Formula & Symmetry & System & Method & Remark & Result & measured \\
\hline
monoclinic In3GaS2Se4 & Cm & - & r²SCAN & - & ⟨ε∞⟩ 4.917; polarization-averaged long-wavelength refractive index 2.217 & - \\
orthorhombic AgLiTe & Pnma & - & r²SCAN & doubtful & ⟨ε∞⟩ 7.875; polarization-averaged long-wavelength refractive index 2.806 & - \\
monoclinic Fr2CsHF2 & C2/m & - & r2SCAN+D3(BJ)-ATM & - & ⟨ε∞⟩ 2.601; polarization-averaged long-wavelength refractive index 1.613 & - \\
monoclinic LiVSe3 & Cm & - & r²SCAN & doubtful & ⟨ε∞⟩ 6.995; polarization-averaged long-wavelength refractive index 2.645 & - \\
rhombohedral LaGaO3 & - & +3.6% uniaxial strain parallel to [1-100] & GGA-PBEsol & - & ⟨ε∞⟩ 5.138; polarization-averaged long-wavelength refractive index 2.267 & - \\
monoclinic Mg2ZrSO3 & Cm & - & r²SCAN & - & ⟨ε∞⟩ 3.992; polarization-averaged long-wavelength refractive index 1.998 & - \\
tetragonal La2O3 & P4_2/mcm & - & r²SCAN & - & ⟨ε∞⟩ 4.194; polarization-averaged long-wavelength refractive index 2.048 & La2O3 (P-3m1): electronic permittivity 4 (refractive index squared); La2O3 (phase not stated): refractive index 1.88 (at 525 nm, approximate, for 500-550 nm) \\
cubic LiCa4B3N6 & Im-3m & at the lattice parameters of LiSr4B3N6 & GGA-PBEsol & - & ⟨ε∞⟩ 4.315; polarization-averaged long-wavelength refractive index 2.077; birefringence (ne − no) 0.000 & - \\
trigonal CaAg2Te2 & P-3m1 & - & GGA-PBEsol & doubtful & ⟨ε∞⟩ 10.10; polarization-averaged long-wavelength refractive index 3.178 & - \\
AgBC4N4 & P-43m & -3% uniaxial strain along [001] & LDA & - & ⟨ε∞⟩ 2.534; polarization-averaged long-wavelength refractive index 1.592; birefringence (ne − no) -0.020 & - \\
cubic AlTaO4 & F-43m & - & LDA & - & ⟨ε∞⟩ 2.239; polarization-averaged long-wavelength refractive index 1.496; birefringence (ne − no) 0.000 & - \\
Cs3KMoWO8 & P3m1 & - & GGA-PBEsol & - & ⟨ε∞⟩ 2.842; polarization-averaged long-wavelength refractive index 1.686; birefringence (ne − no) 0.034 & - \\
beta-Ge3N4 & P6_3/m & at p = 10 GPa & LDA & - & ⟨ε∞⟩ 4.808; polarization-averaged long-wavelength refractive index 2.193; birefringence (ne − no) 0.030 & Ge3N4 (Fd-3m) at ambient pressure: refractive index 2.4 (Brillouin scattering combined with laser ultrasonics) \\
orthorhombic RbKAuP & Ama2 & - & GGA-PBEsol & doubtful & ⟨ε∞⟩ 6.961; polarization-averaged long-wavelength refractive index 2.638 & - \\
orthorhombic Sr2HfSe4 & Pbam & at the lattice parameters of Sr2HfS4 & r2SCAN+D3(BJ) & doubtful & ⟨ε∞⟩ 6.777; polarization-averaged long-wavelength refractive index 2.603 & - \\
Al2SnSe & I-42d & - & r²SCAN & - & ⟨ε∞⟩ 11.13; polarization-averaged long-wavelength refractive index 3.336 & - \\
tetragonal K2Ca2BiAs & P4mm & +1.5% (001) biaxial strain & GGA-PBEsol & doubtful & ⟨ε∞⟩ 6.685; polarization-averaged long-wavelength refractive index 2.586 & - \\
monoclinic Ca2WSe5 & C2 & - & r²SCAN & doubtful & ⟨ε∞⟩ 7.730; polarization-averaged long-wavelength refractive index 2.780 & - \\
orthorhombic Rb2Ag2TiSe4 & C222 & - & r2SCAN+D3(BJ) & - & ⟨ε∞⟩ 5.099; polarization-averaged long-wavelength refractive index 2.258 & - \\
cubic ZnTa2N4 & Fd-3m & - & r2SCAN+D3(BJ)-ATM & doubtful & ⟨ε∞⟩ 11.07; polarization-averaged long-wavelength refractive index 3.328 & - \\
rhombohedral KSc2NbO6 & R3 & at the lattice parameters of KLu2NbO6 & r2SCAN+D3(BJ) & - & ⟨ε∞⟩ 4.141; polarization-averaged long-wavelength refractive index 2.035; birefringence (ne − no) -0.079 & - \\
rhombohedral ZrTa3O6 & R-3 & - & r²SCAN & - & ⟨ε∞⟩ 6.207; polarization-averaged long-wavelength refractive index 2.491 & - \\
monoclinic MgCd3Te2SSe & Pm & - & r²SCAN & - & ⟨ε∞⟩ 6.075; polarization-averaged long-wavelength refractive index 2.465 & - \\
trigonal BaSr2Al2MoO9 & P-3m1 & - & r²SCAN & - & ⟨ε∞⟩ 4.644; polarization-averaged long-wavelength refractive index 2.155 & - \\